Calculated properties

Al$_{2}$GaInN$_{4}$ [P3m1] by SCAN+rVV10 → volume 12 Å³ per atom
theta-NTa [P$\bar{6}$m2] by optB88-vdW → volume 11 Å³ per atom [measured: volume 10.78 Å³/atom (diffraction)]
AgAuCu$_{3}$ [C2/c] by GGA-PBEsol → volume 14 Å³ per atom
RhTi$_{2}$Zr [P4/mmm] by GGA-PBEsol → volume 17 Å³ per atom